Q: What does r²SCAN give for Ca7Ge3N2 (Cmmm, orthorhombic)?
A: The calculated bandgap is 0.00 eV.

Q: What does a fit to the RPA's screening (on r2SCAN's bands) give for LaHf2F11 (lanthanum hafnium fluoride) (Ibam, orthorhombic)?
A: The screening parameter is 1.37 Å⁻¹.

Task: estimate the r2SCAN+rVV10 result for the (71-2) surface plane of Ag2ZnIn2S5 (silver zinc indium sulfide) (Cm, monoclinic).
Answer: surface energy per unit area 0.58 J m⁻²

Task: estimate the r2SCAN+rVV10 result for Mg4HgS5 (R3m).
Answer: magnetization M 0.00 μ_B/atom

Task: estimate the r2SCAN+rVV10 result for the (010) surface of ZrSnO4 (P2/c).
Answer: surface energy per unit area 1.66 J m⁻²

Task: estimate the GGA-PBEsol result for NaBa7(O2)8 (I4mm, tetragonal).
Answer: heat of formation -1.82 eV per atom

Task: estimate the r²SCAN result for Sc4CS2 (R-3m, rhombohedral).
Answer: mean atomic volume 17.6 Å^3/atom

Q: What does r²SCAN give for the Fe-Pd compound FePd7 (I4/mmm, tetragonal)?
A: The heat of formation is -0.11 eV per atom.

Task: estimate the G0W0@r2SCAN result for thallium gallium diselenide (TlGaSe2) (I4/mcm, tetragonal).
Answer: calculated difference between the direct and fundamental G0W0 band gaps without excitonic effects 0.00 eV

Q: What does r²SCAN give for Ag2Nb4O11 (silver niobium oxide) (Cc, monoclinic)?
A: The magnetization M is 0.00 μ_B/atom.

Q: What does HSE give for LuScN2 (lutetium scandium nitride) (R-3m, rhombohedral)?
A: The calculated smallest valence-to-conduction band separation at the same k-point is 1.75 eV.

Task: estimate the r2SCAN+D4 result for Ta2Se (tantalum selenide) (P4/nmm, tetragonal).
Answer: elongation of the equilibrium morphology 1, particle flatness (Wulff model) 7.16, Wulff area ratio A_{hkl}/A_total for the dominant form 78 %, area-weighted mean surface energy from the Wulff construction 0.50 J m⁻², energy of formation of a 5 nm nanocrystal -0.399 eV per atom and degree of sphericity of the equilibrium crystal habit 0.53

Q: What does r2SCAN+rVV10 give for barium thiosilicate (Ba2SiS4) (Pnma, orthorhombic)?
A: The bulk modulus B0 is 42 GPa.

Q: What does r2SCAN+rVV10 give for Zn2GeTe4 (I-4, tetragonal)?
A: The donor level depth EC − ED (hydrogenic model) is 31.9 meV, the orbit radius of a donor electron in the hydrogenic model is 17.5 Å and the static dielectric constant for point-charge screening is 12.9.

Q: What does r²SCAN give for Ni7Ge4 (nickel germanide) (Imm2, orthorhombic)?
A: The shear modulus μ is 60 GPa and the Young's modulus of elasticity is 163 GPa.

Task: estimate the r2SCAN+rVV10 result for the (10-1) surface plane of Ni2MnTe3 (nickel manganese telluride) (P21/m, monoclinic).
Answer: surface energy per unit area 0.22 J m⁻²

Q: What does derived from a search for surface states (r2SCAN) give for CdBeS2 (cadmium beryllium sulfide) (I-42d, tetragonal) (remark: may differ on a face or cut of like energy)?
A: The surface band gap as a percentage of the bulk gap at the semi-local level is 100 %.

Q: What does r²SCAN give for BaAu2S2 (barium gold sulfide) (I41/amd, tetragonal) (remark: with most of the surface rearranged)?
A: The relative area of the {001} form in the equilibrium morphology is 0.0 %.

Task: estimate the G0W0@r2SCAN (with r2SCAN's spin-orbit coupling added) result for Sr2Bi2S5 (strontium bismuth sulfide) (P-3m1, trigonal).
Answer: calculated direct bandgap Eg,dir (G0W0 with SOC) 1.33 eV and calculated difference between the direct and fundamental band gaps (G0W0+SOC) 0.00 eV

Task: estimate the HSE result for half-Heusler FeTiTe.
Answer: calculated smallest valence-to-conduction band separation at the same k-point 2.63 eV and calculated band gap with SOC 2.01 eV

Task: estimate the r²SCAN result for Sr21Co14O43 (strontium cobalt oxide) (C2/m, monoclinic).
Answer: heat of formation -2.26 eV per atom

Task: estimate the r²SCAN result for the Y-Pd-Ga compound YPd2Ga2 (P4/nmm, tetragonal) (treated as non-magnetic).
Answer: mean atomic volume 18.3 Å^3/atom

Task: estimate the r²SCAN result for Y2AlGe (yttrium aluminum germanide) (Amm2, orthorhombic).
Answer: mean atomic volume 23.8 Å^3/atom

Q: What does r²SCAN give for the (10-1) surface plane of neodymium metaborate (NdB3O6) (C2/c, monoclinic) (remark: 4f levels left out)?
A: The semilocal EA is 0.76 eV and the E_vac − E_VBM (semilocal DFT) is 6.99 eV.

Q: What does r²SCAN give for a neutral Ca vacancy in CaPtCd2 (Cmcm)?
A: The change in total cell magnetization due to one vacancy is 0.00 μB.

Q: What does r2SCAN+rVV10 give for In2BiSb (indium bismuth antimonide) (I-42d, tetragonal) (remark: 75% if the elements aren't told apart)?
A: The Wulff area ratio A_{hkl}/A_total for the dominant form is 52 %.

Q: What does r2SCAN+rVV10 give for the (110) surface plane of InTeS (P21/c, monoclinic)?
A: The ionization potential (IP) is 5.05 eV.

Q: What does r2SCAN+rVV10 give for the (110) surface of MgGe2B2O8 (P-1)?
A: The surface energy per unit area is 0.77 J m⁻².

Q: What does r²SCAN give for ZrAs4O12 (Pbcn, orthorhombic)?
A: The bulk modulus B0 is 12 GPa.

Q: What does r²SCAN give for the Th-Al compound ThAl2 (P6/mmm, hexagonal)?
A: The heat of formation is -0.50 eV per atom.
As measured, it has a formation enthalpy of -140 kJ/mol, or -0.485 eV/atom (298 K, direct synthesis calorimetry).

Q: What does r2SCAN+rVV10 give for HgTl2Te (mercury thallium telluride) (R-3m, rhombohedral)?
A: The magnetization M is 0.00 μ_B/atom.

Q: What does r²SCAN give for Cu3SbSe4 (P-43m)?
A: The shear modulus μ is 21 GPa and the Young's modulus of elasticity is 58 GPa.
In experiments on Cu3SbSe4 (I-42m), the shear modulus is 19 GPa (298 K) and the Young's modulus is 53 GPa (298 K).